DFT results

crystal, space group, case, theory, remark, result, measured
Hf2ZrSiO8, "I-4m2, tetragonal", -, HSE06, -, computed Eg 5.94 eV, -
NiAs-type NiTe, -, -, PBEsol, -, average volume per atom 17.7 A^3/atom, volume = 18.15 Å³/atom (diffraction)
RuNi6Al, "P4/mmm, tetragonal", uniaxially strained by -0.8% along [110], PBE, -, a-axis lattice constant 5.054 Å; c 3.619 Å; calculated density 8.628 g/cm³; mean distance to the closest neighbouring atom 2.526 Å; shortest center-to-vertex distance in the Ni coordination polyhedron 2.525 Å; maximum first-shell Ni–neighbour separation r_max 2.554 Å, -
ordered In0.5Ga1.5O3, "Cm, monoclinic", -3% (010) biaxial strain, PET-OMat-S (machine-learned potential), -, E_strained − E_unstrained 19.21 meV/atom; average in-plane stress (tensile positive) -8.699 GPa, -
AuNi2Sn, "P-6m2, hexagonal", in the AuCu2Sn lattice, PBEsol, -, density of states N(E) averaged over approximately EF ± 0.2 eV 0.640 states/eV per atom; average vF 3.906 10⁵ m/s, -
Hf2ZrS2Se4, -, "sheet, +2.25% uniaxial strain in its plane, at right angles to a shortest lattice vector", r2SCAN+rVV10, doubtful, average electron effective mass 0.44 m_0, -
Ge4SSe2Te, "Pm, monoclinic", -, GW (G₀W₀@PBEsol), -, computed Eg 0.84 eV, -
rock-salt SnS, Fm-3m, -, PBEsol, -, average volume per atom 23.6 A^3/atom, volume = 24.39 Å³/atom (diffraction)